First-principles data

Formula; Space group; System; Functional; Remark; Calculated Eg (direct) [eV]; experimental value
BaHgS₂; No. 26; after r2SCAN+rVV10 structural relaxation; GLLB-SC; -; 2.23; -
monoclinic NaSbS2; C2/c; on the r2SCAN structure; G₀W₀@HSE06; -; 2.14; NaSbS2 (alloy, Fm-3m): smallest direct gap 2.0 eV (film, optical absorption)
perovskite KNiF3; Pm-3m; -; B3LYP; -; 5.87; band gap 6.2 eV (cubic perovskite, approximate value)
cubic ZrO2; Fm-3m; -; HSE06+D3; -; 5.50; ZrO2 (monoclinic, P21/c): smallest direct gap 5.3 eV (electron energy loss spectroscopy)
CsCdAuS₂; No. 67; after r2SCAN+rVV10 structural relaxation; HSE06 with spin-orbit coupling; -; 3.10; -
Be₃Al₂Si₆O₁₈ beryl; -; -; HSEsol; -; 7.36; band gap 8.9 eV (single crystal, 300 K, estimate from VUV reflection and luminescence excitation spectra)
CsH2PO4; P21/m; -; r²SCAN+D4; -; 6.19; -
CaZn2P2; P-3m1; on the r2SCAN structure; mTASK; -; 1.91; -
rock-salt strontium sulphide; No. 225; -; r²SCANh; -; 4.01; smallest direct gap 4.83 eV (NaCl structure, 2 K, at X)
ReCl3; R-3m; -; optB88-vdW; -; 0.90; -
NaGe₃P₃; No. 26; with r2SCAN cell and atomic positions; r²SCAN0; -; 2.86; -
cubic boron arsenide; No. 216; with r2SCAN cell and atomic positions; G₀W₀@r²SCAN, plus r²SCAN's shift by spin-orbit coupling; -; 4.09; smallest direct gap 4.12 eV (zinc blende, 300 K, spectroscopic ellipsometry)
Ni3(BO3)2; Pnnm; -; r²SCANh; -; 4.34; -
fergusonite samarium niobate; -; -; HSE06; 4f levels left out; 5.41; band gap 4.95 eV (monoclinic fergusonite, powder, UV-vis diffuse reflectance)
Na₂SO₃ (sodium sulphite); No. 147; -; AM05; -; 5.15; -
Ba₂SmInTe₅; No. 36; -; SCAN; 4f levels left out; 0.93; -
beta-AgI; P63mc; -; revPBE+D3; -; 1.51; band gap 2.8 eV
perovskite NGO; -; -; r2SCAN; 4f levels left out; 4.60; smallest direct gap 6.29 eV (generalized ellipsometry)
Mn₂ZnAs₂; No. 164; with r2SCAN cell and atomic positions; mTASK; -; 1.17; -
Mg3Al2Si3O12; Ia-3d; on the r2SCAN structure; PBEsol-1/2; -; 7.82; band gap 8.7 eV (pyrope, 300 K, normal-incidence specular reflectance)
SrTa2O6; Pnma; on the r2SCAN structure; B3LYP; -; 5.18; band gap 4.4 eV (orthorhombic)
spinel CdIn2O4; Fd-3m; on the r2SCAN structure; G₀W₀@PBE; -; 2.48; -
K₃GdF₆; No. 14; -; optB86b-vdW; -; 5.39; -
KIO₄ (potassium periodate); No. 88; -; B3LYP; -; 4.62; -